DFT results

When Sn2Pb2S2TeSe (Pm) (uniaxially strained by -1.2% along [100]) is calculated with rVV10, the theoretical smallest direct gap is 0.668 eV.
When RbMg4Sb3 (P4/mmm) (under 2 GPa pressure) is calculated with GW (G0W0@HSE06), the theoretical smallest direct gap is 1.597 eV.
When InGaPAs (Pmm2) (in the InAlPAs lattice) is calculated with HSE, the theoretical smallest direct gap is 1.145 eV.
We ran TPSSh on Ga2B2As2PSb (P2) and found that its theoretical smallest direct gap is 0.448 eV.
When Sc3InN4 (Pm-3m) (at 1.5 GPa) is calculated with r²SCAN, the theoretical smallest direct gap is 1.111 eV.
When In2GaAuO6 (P-1) is calculated with HSE, the theoretical smallest direct gap is 3.484 eV, the shear modulus (Hill average) is 70.00 GPa, the Young's modulus (Hill average) is 185.4 GPa, the Poisson's ratio (Hill average) is 0.324, the longitudinal speed of sound in a polycrystal is 5.611 km/s and the transverse speed of sound in a polycrystal is 2.862 km/s.
We ran DFT-LDA on RbNaZn2As2 (P-3m1) (in the RbNaZn2P2 lattice) and found that its theoretical smallest direct gap is 0.558 eV.
When Cd6SeS3Te2 (C2) (shear strain of +2.4% between the [100] and [010] directions) is calculated with EV93, the theoretical smallest direct gap is 1.162 eV.
When InAl4N5 (R-3m) (+1.6% biaxial strain in the (0001) plane) is calculated with DSH (remark: doubtful: differences from other cells or methods may come from unequal k-meshes, smearings or other settings), the theoretical smallest direct gap is 4.749 eV. When Al0.8In0.2N (alloy, P63mc) is measured, the band gap is 4.44 eV (film, in the basal plane, 300 K, spectroscopic ellipsometry).
We ran DFT-LDA on Cs2NaAuO (P4/mmm) and found that its theoretical smallest direct gap is 0.389 eV.
We ran DFT-LDA on double perovskite strontium aluminum niobate (+2% (001) biaxial strain) and found that its theoretical smallest direct gap is 2.859 eV.
When InAl2GaAs2Sb2 (Pm) is calculated with r2SCAN+D3(BJ)+SOC, the theoretical smallest direct gap is 0.336 eV.
When SrPbS2O8 (P-3m1) (in the SrCaS2O8 lattice) is calculated with PBEsol+D3(BJ), the theoretical smallest direct gap is 4.468 eV.
We ran rVV10 on ZrSSe (P3m1) and found that its theoretical smallest direct gap is 0.662 eV.
We ran DFT-LDA on Rb3Tl2InO6 (C2/m) (on the lattice of Cs3Tl2InO6) and found that its theoretical smallest direct gap is 0.893 eV.
When CsRbMg2Bi2 (P4mm) is calculated with DFT-LDA, the theoretical smallest direct gap is 0.565 eV.